Computed values

FeCoPdNi (Pmmm) by SevenNet-0 (machine-learned potential) → lowest optical phonon at the zone centre (negative if imaginary) 103.5 cm⁻¹
SrZnOTe (Cmcm) by SevenNet-l3i5 (machine-learned potential) (remark: without LO-TO splitting) → highest zone-center phonon frequency 553 cm-1
NbMo (No. 65), biaxially strained by -1.5% in the (100) plane by r2SCAN meta-GGA → longest distance from Mo to its first shell of neighbours 2.789 Å, strain normal to the (100) plane 1.161 %
CdCl2-type CdBr2 by DFT (PBE) → calculated smallest direct gap 2.942 eV; vs experiment: optical gap = 4.96 eV (lowest exciton absorption band)
Cs2CuF6 (Fm-3m), -2% uniaxial strain along [111] by vdW-DF-cx (remark: doubtful) → volume 18.1 Å³/atom; vs experiment: unstrained Cs2CuF6 (Fm-3m): volume = 19.41 Å³/atom (diffraction)
AlN (F-43m) by DFT (PBE) (remark: without LO-TO splitting) → highest zone-center phonon frequency 643 cm-1; vs experiment: AlN (F-43m): highest zone-centre phonon = 646 cm⁻¹ (film, infrared spectroscopic ellipsometry)
2H-SiC (P63mc), -1% biaxial strain in the (0001) plane by r2SCAN meta-GGA → calculated smallest direct gap 4.551 eV; vs experiment: unstrained SiC (cubic, F-43m): smallest direct gap = 6.0 eV (300 K)
In2PAs (No. 115), +1.5% strain applied along the [001] axis by GFN1-xTB (tight binding) (remark: without LO-TO splitting) → highest zone-center phonon frequency 324 cm-1
CdSiO3 (No. 44), using the ZnSiO3 cell parameters by r2SCAN meta-GGA → mean electron effective mass 0.39 m_e
CrMnB4 (Pmmm) by DFT (PBEsol) (remark: not the ground state) → density of states within about 0.4 eV of the Fermi level 0.566 states/eV per atom, largest spin moment on one atom 1.857 μB
TiSnSi2O8 (No. 71) by PBE+U (remark: doubtful) → mean electron effective mass 2.06 m_e
NaCsGeBr6 (No. 216) by DFT (PBEsol) → shear modulus (Hill average) 5.30 GPa, Young's modulus (Hill average) 14.09 GPa, elastic constant C11 26.68 GPa, elastic constant C12 7.34 GPa, elastic constant C44 3.46 GPa
Ti2NbCo4Al5 (No. 6), under biaxial strain of -2.25% in the (100) plane, other dimensions fixed by DFT (PBE) → calculated band gap 0.00 eV
PtIr3 (No. 10), using the PtNi3 cell parameters by DFT (PBE) → density of states within about 0.2 eV of the Fermi level 1.051 states/eV per atom, mean Fermi velocity 5.467 10⁵ m/s
Hf2SeSCl4 (No. 123) by DFT-LDA → calculated band gap 0.75 eV
Zn4Te3O (P-43m) by DFT (PBE) → density 5.636 g/cm³, mean distance to the nearest neighbour 2.321 Å, lattice constant a 5.794 Å, mean distance from the Te site to its 4 nearest neighbours 2.667 Å
ZrTiO4 (No. 119) by DFT-LDA → mean electronic relative permittivity 5.615, long-wavelength refractive index (mean over directions) 2.369, birefringence (extraordinary less ordinary index) -0.156; vs experiment: ZrTiO4 (Pbcn): refractive index = 2.2 (film, at 500 nm)
wurtzite InSb (P63mc) by PET-OMat-S+D3(BJ) (machine-learned potential) → shear modulus (Hill average) 16.73 GPa, Young's modulus (Hill average) 43.70 GPa, elastic constant C11 61.59 GPa, elastic constant C12 31.85 GPa, elastic constant C13 17.87 GPa, elastic constant C33 80.39 GPa; vs experiment: InSb (F-43m): shear modulus = 22.1 GPa (isotropic average of measured elastic constants); InSb (zincblende, F-43m): Young's modulus = 61.9 GPa (isotropic polycrystal average)
ScInGa2O6 (No. 146), +1% strain applied along the [1-100] axis by DFT (PBEsol) → calculated band gap 2.72 eV
rock-salt MgS (Fm-3m) by HSE06@PBE → calculated band gap 3.88 eV
CaSrTi2O6 (No. 38), biaxially strained by -3% in the (001) plane by PET-OMat-S (machine-learned potential) → energy relative to the unstrained cell 23.55 meV/atom, mean in-plane stress, positive in tension -10.68 GPa
SnZnS2, 2D form by HSE06@PBE → calculated smallest direct gap 2.868 eV
Sn2GeSi5 (No. 8), -2% strain applied along the [100] axis by DFT (PBE) → energy relative to the unstrained cell 3.356 meV/atom, uniaxial stress, positive in tension -2.207 GPa
Cd3ZnTe2Se2 (Cmm2), +0.75% uniaxial strain along [010] by DFT-LDA → longest distance from Cd to its first shell of neighbours 2.757 Å, mean transverse strain -0.267 %
ScInAlN3 (No. 156), P3m1-ordered, unlike-pair fraction 17% by r2SCAN meta-GGA → volume 10.8 Å³/atom
NbWMo2 (No. 6), biaxially strained by +2% in the (001) plane by DFT (PBEsol) → volume 16.2 Å³/atom
SrAu2Se4 (No. 88) by DFT (PBEsol) (remark: doubtful: it includes the strain energy of another functional's geometry) → formation energy -0.61 eV/atom
Ca2SiCO6 (No. 155) by DFT (PBE) → lattice constant a 5.264 Å, lattice constant c 16.98 Å, density 2.644 g/cm³, mean distance to the nearest neighbour 1.622 Å, shortest distance from C to its first shell of neighbours 1.305 Å, longest distance from C to its first shell of neighbours 1.305 Å
TaRuIrCo (No. 47), under biaxial strain of -1.5% in the (100) plane, other dimensions fixed by r2SCAN meta-GGA → mean distance to the nearest neighbour 2.656 Å, shortest distance from Ir to its first shell of neighbours 2.656 Å, longest distance from Ir to its first shell of neighbours 2.674 Å
Sc2Zn3Sb4 (No. 215), at 1 gigapascals by HSE06 hybrid DFT → calculated smallest direct gap 1.629 eV
antifluorite Mg2Pb, +1.5% strain applied along the [001] axis by DFT (PBEsol) → density 5.301 g/cm³, mean distance to the nearest neighbour 2.964 Å, shortest distance from Mg to its first shell of neighbours 2.964 Å, longest distance from Mg to its first shell of neighbours 2.964 Å, mean transverse strain -0.419 %; vs experiment: unstrained Mg2Pb (antifluorite, Fm-3m): density = 5.1 g/cm³
ScSi2TaO8 (No. 119), +2% strain applied along the [001] axis by optB86b-vdW → mean electron effective mass 1.68 m_e